Task: estimate the PET-OMat-S (machine-learned potential) result for TiV2NiSi2 (space group R-3m).
Answer: V/N 16 Å^3/atom

Task: estimate the r2SCAN result for V2Ni3Zn intermetallic (space group P4/mmm).
Answer: V/N 12 Å^3/atom

Task: estimate the mBEEF result for CrCo (space group Pnma).
Answer: V/N 10 Å^3/atom

Q: What does PET-OMAD-S+D3(BJ) (machine-learned potential) give for Ge2H4O2SSe (space group Pc) (at 3 GPa)?
A: The V/N is 12 Å^3/atom.

Task: estimate the PBEsol result for FeCo4Ni4 intermetallic (space group I4/mmm).
Answer: V/N 10 Å^3/atom

Task: estimate the r2SCAN result for CuCoRhF6 (copper cobalt rhodium fluoride) (space group P312) (remark: doubtful: the run may have ended in a false, metastable or unconverged electronic or spin state).
Answer: V/N 12 Å^3/atom

Q: What does r2SCAN give for Ag12NiIn3 (space group P4/mmm)?
A: The V/N is 18 Å^3/atom.

Task: estimate the PBEsol result for ordered GaAs0.2Sb0.8 (space group I-4) (-0.75% biaxial strain in the (110) plane).
Answer: V/N 27 Å^3/atom

Task: estimate the GAM result for BaSnCl4 (barium tin chloride) (space group P4/mmm).
Answer: V/N 32 Å^3/atom

Q: What does PBEsol give for Ba3Ti2O7 (barium titanium oxide) (space group Imm2) (-1% biaxial strain in the (010) plane)?
A: The V/N is 14 Å^3/atom.

Task: estimate the r2SCAN result for YRu intermetallic (space group R-3m).
Answer: V/N 20 Å^3/atom

Task: estimate the WC result for Pb3CdSSe3 (space group P4mm) (+0.5% biaxial strain in the (001) plane).
Answer: V/N 27 Å^3/atom

Q: What does r2SCAN+D3(BJ) give for SnTaSTe3 (space group P3m1)?
A: The V/N is 28 Å^3/atom.

Task: estimate the r2SCAN result for PdCu intermetallic (space group R-3m).
Answer: V/N 13 Å^3/atom
Experimentally, PdCu (Pm-3m) has a volume of 13.34 Å³/atom (diffraction).

Q: What does MACE-MPA-0+D3(BJ) (machine-learned potential) give for ordered AlAs0.75Sb0.25 (space group I-42m)?
A: The V/N is 24 Å^3/atom.

Task: estimate the SevenNet-l3i5 (machine-learned potential) result for InGa2 (space group I4/mmm) (remark: doubtful: it relaxed to a cell whose proportions differ from the given one's by over 8%).
Answer: V/N 22 Å^3/atom

Task: estimate the SevenNet-l3i5 (machine-learned potential) result for WRe3P6Sb2 (space group Cm) (remark: doubtful: it relaxed to a cell whose proportions differ from the given one's by over 8%).
Answer: V/N 16 Å^3/atom

Q: What does PET-OMAD-S+D3(BJ) (machine-learned potential) give for wolframite-type MgWO4 (space group P2/c) (+1.5% uniaxial strain along [100])?
A: The V/N is 11 Å^3/atom.
Measurements on unstrained MgWO4 (P2/c) find a volume of 11.00 Å³/atom (diffraction).

Q: What does rev-vdW-DF2 give for VW2MoSe8 (space group Imm2)?
A: The V/N is 20 Å^3/atom.

Task: estimate the HSE06 result for NaLiSc2S4 (space group P3m1).
Answer: V/N 19 Å^3/atom

Task: estimate the MACE-MPA-0 (machine-learned potential) result for Ni3AuCu2In2 (space group Amm2).
Answer: V/N 15 Å^3/atom

Q: What does rev-vdW-DF2 give for Pd3SeS5 (space group R3)?
A: The V/N is 18 Å^3/atom.

Q: What does MACE-MPA-0 (machine-learned potential) give for SrTi2HfO6 (strontium titanium hafnium oxide) (space group P4/mmm)?
A: The V/N is 12 Å^3/atom.

Task: estimate the r2SCAN result for TaRhPdZn intermetallic (space group I-4m2).
Answer: V/N 15 Å^3/atom

Q: What does PBEsol give for CdPbTe2 (cadmium lead telluride) (space group P4/mmm)?
A: The V/N is 30 Å^3/atom.

Q: What does PBEsol give for rock-salt germanium telluride (at 2 GPa)?
A: The V/N is 25 Å^3/atom.
In experiments on GeTe (Fm-3m) at ambient pressure, the volume is 27.27 Å³/atom (diffraction).

Q: What does PBEsol give for Ba2UMnS6 (barium uranium manganese sulfide) (space group Fm-3m) (+1% uniaxial strain along [110])?
A: The V/N is 24 Å^3/atom.

Task: estimate the PET-OMAD-S (machine-learned potential) result for ordered KSn2Se0.5S3.5 (space group P1) (+2% biaxial strain in the (010) plane).
Answer: V/N 30 Å^3/atom

Q: What does AM05 give for Cu3AgAl4O8 (space group R-3m)?
A: The V/N is 10 Å^3/atom.

Q: What does r2SCAN+D3(BJ) give for WReS2Te2 (space group P-3m1)?
A: The V/N is 21 Å^3/atom.

Q: What does r2SCAN give for ordered CsAl0.5Ga0.5C2O6 (space group P-1) (-2% uniaxial strain along [100])?
A: The V/N is 13 Å^3/atom.

Q: What does WC give for antiperovskite Sc3InN (at 3 GPa)?
A: The V/N is 17 Å^3/atom.
Experimentally, Sc3InN (Pm-3m) at ambient pressure has a volume of 17.60 Å³/atom (diffraction).